Y₂HfO₅ [Cmcm, no. 63] / DFT-PBEsol / computed band gap 4.2 eV
GeSi₃C₃Sn [Amm2, no. 38], B_C center (4-fold site), 1 out of 12 / DFT (r2SCAN) / density of states within about 0.4 eV of the Fermi level 0.060 states/eV per atom
RuRh₈ [I4/mmm, no. 139], (100) surface, thickness t = 8.0 Å / DFT (r2SCAN) / computed band gap 0.0 eV
Ni₆PtGe₄ [P3m1, no. 156], Sb_Ge center (site 1 of 4), 1 out of 12 / r2SCAN+rVV10 / density of states within about 0.4 eV of the Fermi level 0.460 states/eV per atom
CaMgZnGe₂ [F222, no. 22] / vdW-DF-C09 / density of states within about 0.4 eV of the Fermi level 0.326 states/eV per atom
BaAuZnGa2 [I-4m2], (100) surface, 4.6 Å film / DFT-PBEsol / work function 3.4 eV
CdZn₇S₇Se [Pm, no. 6], neutral Cdᵢ center, 32 atoms per supercell, pure elements as reference / MACE-MPA-0 (machine-learned potential) / defect formation energy 2.4 eV
SrSbAsO₆ [P312, no. 149] / DFT (r2SCAN) (remark: doubtful) / hole mass (harmonic mean over directions) 4.452 m_e
TiRh₃, (111) surface slab, thickness t ≈ 13 Å / DFT (LDA) / work function 4.8 eV
WCr₅ [C2/m, no. 12], (110) surface, thickness t = 11.0 Å / vdW-DF-cx / work function 4.3 eV
Sc2BiTe [R-3m], neutral Te vacancy, 28-atom cell, from the pure elements / DFT-PBEsol / defect formation energy 3.6 eV
BaPd₂S₄ [P2₁/m, no. 11], Sb_S center (next to 1 S), 1 out of 16 / DD-RSH-CAM / net spin moment of the cell 1 μB
lunar caustic (AgNO₃) [P2₁2₁2, no. 18], (001) surface, thickness t = 10.2 Å / r2SCAN+SOC / electron affinity 4.2 eV
Ru₄Al₇Sb [P1̄, no. 2], widely separated impurity pair / DFT-PBEsol / computed gap between filled and empty levels 0.000 eV
Sr₃Pd₇Al₂ [R3̄m, no. 166] / DFT-PBEsol / elastic constant C33 172.4 GPa / elastic constant C44 35.75 GPa / Poisson's ratio (Hill average) 0.312 / longitudinal speed of sound in a polycrystal 4.429 km/s / transverse speed of sound in a polycrystal 2.317 km/s / elastic Debye temperature 289.3 K
Co₃NiCu₄ [Fmm2, no. 42] / DFT (r2SCAN) / mean distance from Co to its 12 nearest neighbours 2.511 Å
SrGaSi [P6̄m2, no. 187], Al_Ga center, 1 out of 8 / hybrid DFT (HSE06) / density of states within about 0.4 eV of the Fermi level 0.306 states/eV per atom
Cr₄AlGeC₂ [P6̄m2, no. 187], (112̄0) surface, thickness t = 5.7 Å / DFT (r2SCAN) / density of states within about 0.2 eV of the Fermi level 0.430 states/eV per atom / spin polarisation near the Fermi level -2.13 %
Ti5V7 [P-3m1], (10-10) surface, 4.3 Å film / HSE12s (remark: doubtful: it includes the strain energy of another functional's geometry) / surface energy 2.1 J/m2
HfTi₂N₂ [Immm, no. 71], (010) surface, thickness t = 8.2 Å / DFT-PBEsol / density of states within about 0.2 eV of the Fermi level 0.541 states/eV per atom
Zr₂N₂O [C2/m, no. 12] / hybrid DFT (HSE06) / computed smallest direct gap 3.130 eV
Nb₅Pd₄Au [P4/mmm, no. 123], (110) surface, thickness t = 5.9 Å / HISS / work function 4.2 eV
YCuPbS3 [Pnma], Bi substituting for Pb, 1 in 8 / r2SCAN+rVV10 (remark: doubtful: it includes the strain energy of another functional's geometry) / substitution energy 1.8 eV
Sn₄S₇O [R3m, no. 160] / DFT (r2SCAN) / bulk modulus 51 GPa
VWTaC3 [P3m1], (11-20) surface, 6.1 Å film / HISS+SOC / computed band gap 0.0 eV
Sc3RuGa2Al3 [P-62m] / SG4 / volume 17 Å³/atom
tantalum(IV) selenide (TaSe₂) [Cmce, no. 64] / r2SCAN+D3(BJ) / volume 22 Å³/atom; vs expt.: TaSe2 (P63/mmc): volume = 21.58 Å³/atom (diffraction)
HfMnPd6 [P63/mmc] / DFT-PBEsol / lattice constant a 5.543 Å / lattice constant c 8.988 Å
Rh₃In [I4/mmm, no. 139], (100) surface, thickness t = 3.9 Å / rev-vdW-DF2 / density of states within about 0.2 eV of the Fermi level 1.480 states/eV per atom
Sr₂MgIn₂ [P4/mbm, no. 127], (100) surface, thickness t = 11.9 Å / r2SCAN+D3(BJ) / computed band gap 0.0 eV
BaMgAu [P6̄m2, no. 187], Sr_Ba center, 1 out of 8 / DFT (r2SCAN) / density of states within about 0.4 eV of the Fermi level 0.727 states/eV per atom
barium divanadate (Ba₂V₂O₇) [C2/m, no. 12], (110) surface, thickness t = 12.3 Å / r2SCAN+rVV10 / computed smallest direct gap 3.786 eV; vs expt.: bulk Ba2V2O7 (P-1): band gap = 3.09 eV (powder, UV-visible absorption edge)